Computed values

With DFT (r2SCAN), we obtain for monoclinic TaTiMo<sub>2</sub>Si<sub>4</sub> (Pm) a mean atomic volume of 14 Å3/atom.
Calculations on α-tin (at 2 GPa) with GFN1-xTB (tight binding) yield a mean atomic volume of 33 Å3/atom. As measured, Sn (Fd-3m) at ambient pressure has a volume of 34.19 Å³/atom (diffraction).
Calculations on Sc3GaC (P63/mmc) with HSE12s yield a mean atomic volume of 18 Å3/atom.
With DFT (r2SCAN), we obtain for TiIrCo4 (F-43m) (remark: doubtful) a mean atomic volume of 12 Å3/atom.